Compound & Symmetry & System & Method & Remark & Result & experiment \\
\hline
Br4 Cd1 F2 Zn2 & I4/mmm & - & DFT (LDA) & - & electron effective mass 0.25 m0 & - \\
H2 Ti1 & - & (110) slab, around 8 angstroms thick, outermost titanium swapped out for lutetium & DFT (PBE) & - & work function Φ 2.79 eV & - \\
FeSi-type OsSi & - & - & PW91 & - & calculated bandgap 0.49 eV & band gap 0.34 eV (direct) \\
hexagonal Na3Sb & P63/mmc & (0001) surface, 14.3 Å film & PET-OMat-S (machine-learned potential) & - & E$_{surf}$ 0.25 J m⁻² & - \\
AgScS2 & R3m & neutral S vacancy (4-fold site), 28-atom cell & DFT (PBE) & - & calculated largest gap near E$_{F}$ 1.190 eV; calculated energy gap between occupied and unoccupied states 1.190 eV & - \\
Ag2 Ba1 O2 & I4$_{1}$/amd & neutral Ba-site vacancy (V$_\text{Ba}$), 30 atoms per supercell & DFT (r2SCAN) & - & largest atomic shift in the host crystal 0.477 angstrom & - \\
Al2 La1 O6 Y1 & R32 & neutral Al-on-Y antisite defect (Al$_\text{Y}$), 40-atom supercell, referenced to the pure elements & DFT (LDA) & doubtful: it includes the strain energy of another functional's geometry & formation energy 4.53 eV & - \\
alpha-Ge(111) surface & - & H-passivated thin film, t = 6.7 Å & DFT (r2SCAN) & - & electron affinity χ 4.00 eV & - \\
Pt3 S2 Se4 & C2/m & - & DFT (LDA) & doubtful & electronic DOS in a window of about ±0.4 eV centered on the Fermi energy 0.235 states/eV per atom & - \\
NbCo3 & P63/mmc & - & DFT (LDA) & doubtful: the average over energy may be far from the value at the Fermi level itself, and can even change the other way & electronic DOS in a window of about ±0.4 eV centered on the Fermi energy 1.172 states/eV per atom & - \\
Cl1 Mg2 N1 & R$\bar{3}$m & neutral Mg interstitial (Mg$_\text{i}$), 28-atom supercell, referenced to the pure elements & PBE+D3(BJ) & doubtful: it includes the strain energy of another functional's geometry & formation energy 6.95 eV & - \\
C2 Hf1 Si1(11$\bar{2}$0) surface & R3m & 8.3 Å thick film & DFT (r2SCAN) & - & calculated bandgap 0.95 eV & - \\
Ge1 Ru2 Si1(001) surface & P2$_{1}$ & 9.7 Å thick film & PET-OMat-S (machine-learned potential) & - & E$_{surf}$ 2.02 J m⁻² & - \\
Ge2 Hf1 N4 & R3m & neutral Ge-on-Hf antisite defect (Ge$_\text{Hf}$) (6-fold site), 28-atom supercell, referenced to the pure elements & SevenNet-0 (machine-learned potential) & - & formation energy 3.86 eV & - \\
1T-HfS$_{2}$ & P$\bar{3}$m1 & freestanding sheet, 1-layer-thick film & DFT (LDA) & doubtful: it includes the strain energy of another functional's geometry & formation enthalpy -1.65 eV atom⁻¹ & - \\
O4 Sn1 Ti1(100) surface & I$\bar{4}$m2 & 7.8 Å thick film & AM05 & - & electron affinity χ 4.58 eV & - \\
Al5 Cd2 & I4/mmm & substitutional Li impurity at the Cd site (Li$_\text{Cd}$), site fraction 1/10 & PET-OMat-S (machine-learned potential) & - & energy of substitution -0.92 eV & - \\
BiSb3Se3Te3 & Pm & - & PBE+D3(BJ) & - & V/N 29.3 Å³ per atom & - \\
Bi1 S1 Sb3 Se5 & Pm & - & rev-vdW-DF2 & - & average distance d$_{avg}$ from Se to the 3 nearest atoms 2.900 angstrom; average distance d$_{avg}$ from S to the 3 nearest atoms 2.701 angstrom & - \\
Ga4 Se3 Te1 & P3m1 & substitutional As impurity at the Se site (As$_\text{Se}$) (site 1 of 3), +2.4% biaxial strain in the (0001) plane, 1/12 doping & MACE-MPA-0+D3(BJ) (machine-learned potential) & - & energy of substitution 1.19 eV & - \\
Si7C & P-43m & neutral Si-on-C antisite, 32-atom cell & GFN1-xTB (tight binding) & - & electronic DOS in a window of about ±0.4 eV centered on the Fermi energy 0.128 states/eV per atom & - \\
Cd1 Hg1 Mg1 Se4 Zn1 & Pm & - & MACE-MPA-0 (machine-learned potential) & - & B$_{0}$ 44 GPa & - \\
O8 Ru3 W1 & R$\bar{3}$ & - & DFT (PBE) & - & electronic DOS in a window of about ±0.4 eV centered on the Fermi energy 0.620 states/eV per atom & - \\
CaC2-type LuC$_{2}$(100) surface & - & 3.5 Å thick film & DFT (PBEsol) & - & electronic DOS in a window of about ±0.2 eV centered on the Fermi energy 0.251 states/eV per atom & - \\
Ge2 La1 Pd2(100) surface & I4/mmm & 4.3 Å thick film & DFT (PBE) & - & electronic DOS in a window of about ±0.2 eV centered on the Fermi energy 0.816 states/eV per atom & - \\
alpha-cristobalite SiO$_{2}$(100) surface & P4$_{1}$2$_{1}$2 & 7.6 Å thick film & DFT (PBE) & - & E$_{surf}$ 0.73 J m⁻² & SiO2 (phase not stated): mean surface energy 0.307 J/m² (silica) \\
Al1 Ga1 N4 Sc1 Y1 & Cm & - & DFT (PBEsol) & - & Voigt–Reuss–Hill shear modulus 75.87 GPa; Young's modulus E in the Hill approximation 178.2 GPa; highest zone-center phonon frequency of the computed cell 706.8 cm⁻¹; mixing energy relative to Y$_{2}$ScGaN$_{4}$ and Al$_{2}$ScGaN$_{4}$ in the Cm structure 74.09 meV atom⁻¹; isotropic Poisson ratio (VRH) 0.175; polycrystalline longitudinal elastic wave velocity v$_{l}$ 6.067 km/s & - \\
Ga5 In3 Sb8 & Pm & neutral Sb-site vacancy (V$_\text{Sb}$) (site 6 of 8), 32 atoms per supercell & DFT (PBEsol) & doubtful & cell spin magnetic moment 0.333 μ_B; maximum local spin moment 0.031 μ_B & - \\
wurtzite GaP & - & - & DFT (PBE) & - & lattice constant a 3.880 angstrom; cell length c 6.393 angstrom; mass density 4.012 g/cm3; mean nearest-neighbour distance 2.381 angstrom; shortest interatomic distance 2.381 angstrom & GaP (P63mc): a = 3.842, c = 6.335 Å (nanostructure, synchrotron X-ray diffraction); GaP (cubic, F-43m): density 4.138 g/cm³ (300 K) \\
Bi1 Ga1 S3 & - & freestanding sheet & DFT (LDA) & - & electron affinity χ 4.85 eV & - \\
Ca1 F4 Mg1(010) surface & Cmmm & 10.7 Å thick film & DFT (PBEsol) & - & calculated bandgap 5.57 eV & - \\
O3 Y2(0001) surface & R$\bar{3}$c & 5.0 Å thick film & DFT (PBEsol) & - & ionisation energy 3.40 eV & - \\